Computed values

| crystal | space group | system | method | remark | theoretical band gap [eV] | measured |
|---|---|---|---|---|---|---|
| Al1 Sb1 Se1 Te2 | - | sheet | HSE06 | - | 0.94 | - |
| wurtzite GaAs | P6₃mc, No. 186 | - | GW (G0W0@PBE) | - | 0.58 | GaAs (sphalerite, F-43m): band gap 1.43 eV (at Γ) |
| tetragonal La2 O6 Ru1 Ti1 | P4/mmm, No. 123 | at 6 GPa | SCAN | - | 0.00 | - |
| fluorite-type SnO₂ | Fm3̄m, No. 225 | - | r2SCAN | - | 0.79 | SnO2 (P42/mnm): band gap 3.54 eV |
| trigonal Ga1 In1 N2 | P3m1, No. 156 | - | GW (G0W0@PBEsol) | - | 0.74 | In0.5Ga0.5N (alloy, wurtzite, P63mc): band gap 1.75 eV (film, 295 K, optical absorption) |
| monoclinic O4 Si1 Ti1 | P2₁, No. 4 | - | PBE | - | 4.12 | - |
| rhombohedral In1 N4 Sc2 Y1 | R3̄m, No. 166 | -1% biaxial strain in the (10-10) plane | WC | - | 0.60 | - |
| trigonal Ge7 Si1 | P3m1, No. 156 | -1% biaxial strain in the (0001) plane | PBE | - | 0.00 | - |
| ferruccite (NaBF4) | Cmcm | - | HSE06@PBE | - | 10.29 | - |
| 4H-SiC | - | at 10 GPa | GW (G0W0@PBEsol) | - | 3.16 | SiC (4H, P63mc) at ambient pressure: band gap 3.26 eV (below 5 K) |
| La2Y2Lu2O9 | P3m1 | +2.4% uniaxial strain along [0001], other dimensions held | HSEsol | - | 5.05 | - |
| cubic Ba2 O6 Si1 Ti1 | Fm3̄m, No. 225 | - | PW91 | - | 2.23 | - |
| GeSiC2 | R3m | +1% biaxial strain in the (11-20) plane | PBE0@PBE | - | 2.80 | - |
| hexagonal LaCl₃ | - | -0.8% biaxial strain in the (0001) plane | HSE06 | - | 5.71 | unstrained LaCl3 (P63/m): band gap 7.0 eV |
| monoclinic Ge3 O8 Si1 | C2/m, No. 12 | - | MS2 | - | 2.24 | - |
| trigonal Hf1 S4 Ti1 | P3m1, No. 156 | - | GW (G0W0@PBE) | - | 1.26 | - |
| monoclinic Ge1 O8 Si3 | C2, No. 5 | +1.6% biaxial strain in the (001) plane | GW (G0W0@PBEsol) | - | 8.24 | - |
| rhombohedral B4 Ga3 In1 O12 | R32, No. 155 | -1.6% biaxial strain in the (0001) plane | LDA | - | 2.25 | - |
| monoclinic Br2 Mn1 | C2/m, No. 12 | at 3 GPa | LDA | - | 1.40 | Br2 Mn1 (P-3m1): band gap 4.4 eV (film, 1 layer, 1.7 K, scanning tunnelling spectroscopy) |
| orthorhombic Ge1 Hf2 O8 Si1 | Cmmm, No. 65 | - | HSE06@PBE | - | 3.46 | - |
| InS | - | sheet | HSE06+D3(BJ)-ATM | - | 2.85 | - |
| trigonal Cd2 Pb1 Se4 Zn1 | P3m1, No. 156 | at 6 GPa | PBE+D3(BJ) | - | 0.94 | - |
| 1T-ZrSe₂ | P3̄m1, No. 164 | - | GFN1-xTB (tight binding) | doubtful: it relaxed to a cell whose proportions differ from the given one's by over 8% | 0.00 | optical gap 1.2 eV (nominal composition, actually Se-deficient, optical measurements) |
| monoclinic Al5 Ga3 Sr2 | P2, No. 3 | -1.2% uniaxial strain along [001] | PBE+D3(BJ) | - | 0.00 | - |
| rhombohedral Li2 O6 Sb1 Ta1 | R3, No. 146 | - | HSE06@PBE | - | 5.13 | - |
| 8H-ZnS | - | at 2 GPa | LDA | - | 2.52 | ZnS (8H, P63mc) at ambient pressure: band gap 3.83 eV |
| rhombohedral Al1 Ga4 In3 Sb8 | R3m, No. 160 | - | PBE | - | 0.00 | - |
| trigonal Mo2 S3 Se1 | P3m1, No. 156 | - | r2SCAN+rVV10 | - | 0.78 | Mo2 S3 Se1 (alloy, P63/mmc): optical gap 1.79 eV (1 layer, photoluminescence) |
| tetragonal Nb2 Ru5 Ta2 Ti1 | P4/mmm, No. 123 | -1.5% biaxial strain in the (001) plane | PBE | - | 0.00 | - |
| rhombohedral In3 O6 Y1 | R3, No. 146 | - | PBE+U | - | 2.09 | - |
| monoclinic Mo3 O12 W1 | Pm, No. 6 | +0.75% uniaxial strain along [100] | HSE06@PBE | - | 3.17 | - |
| trigonal C2 Cs2 Pt1 | P3̄m1, No. 164 | - | LDA | - | 1.18 | - |